HgCd2SnS4 (space group Cmmm), cell parameters taken from HgPb2SnS4 by DFT-PBEsol => density of states within about 0.2 eV of the Fermi level 0.218 states/eV per atom
Ag2UO4 (space group I4/mmm) by rVV10+U => hole mass (harmonic mean over directions) 1.436 m_e, shear modulus (Hill average) 14.47 GPa, Young's modulus (Hill average) 41.40 GPa, elastic constant C11 155.8 GPa, elastic constant C12 68.66 GPa
C2H7N3O2 (space group P-1) by DFT-r2SCAN => mean electron mass 3.36 m_e
In3Se2S (space group Immm), cell parameters taken from Sc3Se2S by DFT-PBEsol => density of states within about 0.2 eV of the Fermi level 0.361 states/eV per atom
L12 CrPd3, +1.6% isotropic strain within the (001) plane by DFT-HSE06 => density of states within about 0.4 eV of the Fermi level 0.765 states/eV per atom, spin polarisation near the Fermi level -15.18 %, largest spin moment on one atom 3.831 μB
BaIn2B2O7 (space group Cmcm) by r2SCAN-L (remark: doubtful: it includes the strain energy of another functional's geometry) => energy of formation -2.30 eV/atom
ordered PbTe0.5S0.5 (space group P4/mmm) by DFT-PBEsol => volume 29.9 Å³/atom
LuZnGe (space group P63/mmc) by DFT-HSE06 (remark: doubtful: it relaxed to a cell whose proportions differ from the given one's by over 8%) => volume 19.5 Å³/atom
Ca3Cr2O7 (space group I4/mmm) by DFT-PBEsol (remark: not the ground state) => bulk modulus 172 GPa
CdHg2ZnTe4 (space group I-4) by SevenNet-l3i5 (machine-learned potential) => shear modulus (Hill average) 13.61 GPa, Young's modulus (Hill average) 36.25 GPa, elastic constant C11 46.02 GPa, elastic constant C12 30.44 GPa, elastic constant C13 31.07 GPa, elastic constant C33 46.58 GPa
hexagonal delafossite YCuO2, +2.4% (10-10) biaxial strain, out-of-plane dimension fixed by DFT-HSE06 => mean electron mass 0.68 m_e
Sn4Si3 (space group R3m), +2% (0001) biaxial strain, out-of-plane dimension fixed by DFT-r2SCAN => theoretical band gap 0.00 eV
La2Ru2CPb2 (space group C2/m), under 0.5 GPa pressure by DFT-r2SCAN => volume 23.0 Å³/atom
schreibersite (Fe2NiP) by DFT-PBE => energy of formation -0.39 eV/atom
Pr2ZnSi (space group P4/mmm) by SevenNet-0 (machine-learned potential) (remark: without LO-TO splitting) => top optical phonon 168 cm-1
CsAlTe2 (space group Immm) by DFT-PBEsol => mean electron mass 0.48 m_e
Cs2SeO3 (space group P321) by DFT-PBEsol => volume 24.6 Å³/atom
monoclinic benzene (C6H6) (space group P21/c), -3% biaxial strain in the (001) plane by rVV10 (remark: doubtful) => hole mass (harmonic mean over directions) 2.205 m_e
AgAuAl (space group Fmm2) by SCAN => density of states within about 0.4 eV of the Fermi level 0.230 states/eV per atom
Ru3Pd3Al5Ge (space group Cmm2) by LAK (remark: doubtful: it includes the strain energy of another functional's geometry) => energy of formation -0.73 eV/atom
Hf3MnPd12 (space group P4/mmm) by DFT-PBEsol => net moment 0.27 μB/atom
PtAg3 (space group I4/mmm) by DFT-PBEsol => volume 16.1 Å³/atom
Ti2Co2Cu2PbAl (space group P-4m2) by SevenNet-l3i5 (machine-learned potential) => bulk modulus 133 GPa
L12 Fe3Pt (space group Pm-3m), +4.5% uniaxial strain along [110] by DFT-r2SCAN (remark: doubtful: the cells may differ in a second way, such as a distortion that only some of them made, so their differences needn't come from the stated change) => density of states within about 0.2 eV of the Fermi level 0.601 states/eV per atom
trirutile zinc tantalate by BEEF-vdW => energy of formation -2.57 eV/atom
V3MoC4 (space group P4/mmm) by r2SCAN+rVV10 (remark: doubtful: it includes the strain energy of another functional's geometry) => energy of formation -0.41 eV/atom
PbZnS2 (space group I-42d) by DFT-PBEsol (remark: doubtful) => mean electron mass 0.44 m_e
L10 NiPt, [001]–[100] shear strain: +1.5% by v2-sregTM => net moment 0.56 μB/atom; vs measured: unstrained Ni0.5Pt0.5 (alloy, Fm-3m): saturation moment per atom = 0.22 μB (average moment per atom)
vanadium(IV) sulfide (space group P-3m1) by rev-vdW-DF2 => density 3.821 g/cm³, mean distance to the nearest neighbour 2.343 Å, lattice constant a 3.166 Å, lattice constant c 5.759 Å, mean distance from the V site to its 6 nearest neighbours 2.343 Å; vs measured: a = 3.22 Å
indium monobromide (space group Pm-3m) by WC => theoretical band gap 0.94 eV; vs measured: InBr (Cmcm): band gap = 2.13 eV (an indirect exciton gap, at 2 K, by wavelength-modulated absorption, on a single crystal)
Hf3Fe2Ni (space group I4/mmm) by PBEsol+DMFT => largest lasting moment of a d shell in the paramagnet 0.256 μB, largest instantaneous moment of a d shell 1.684 μB, mass enhancement of the quasiparticles 1.288
Cs3AlF6 (space group I4/m) by DFT-PBEsol => volume 19.6 Å³/atom; vs measured: Cs3AlF6 (Fm-3m): volume = 20.26 Å³/atom (diffraction)